First-principles data

- CaCl2 in P42/mnm: PBE V/N 29 Å³ per atom [observed: CaCl2 (Pnnm): volume = 28.09 Å³/atom (diffraction)]
- Sc5InN6 in P2/m, No. 10, +2.4% biaxial strain in the (001) plane: PBEsol calculated energy gap 0.4 eV
- β-Sn3N4, +1.5% uniaxial strain along [0001]: PBE mean lateral strain ε_lat -0.411 %
- AlBNP in Cm, No. 8, -0.5% uniaxial strain along [001]: r2SCAN energy relative to the unstrained structure 0.219 meV/atom, tension-positive uniaxial stress -1.191 GPa
- Zr2TaNb2N5 in Imm2, No. 44: r2SCAN N(E) within ~0.2 eV of E_F 0.378 states/eV per atom
- 15R-ZnS: Stillinger-Weber (force field) relative energy vs. the P63mc polymorph 0.01 meV/atom
- Mg3Ag13 in P4mm, -2% biaxial strain in the (001) plane: PBEsol (remark: doubtful) N(E) within ~0.4 eV of E_F 0.253 states/eV per atom, energy relative to the unstrained structure 5.217 meV/atom
- In2Al2N3P in Pmm2: PBE+D4 N(E) within ~0.2 eV of E_F 0.080 states/eV per atom